C5H9N3O2 (P21/c): calculated and measured properties

Volume. Calculations give 8.55 Å³/atom with r2SCAN+rVV10. In the lab it is 9.43 Å³/atom (296 K, diffraction).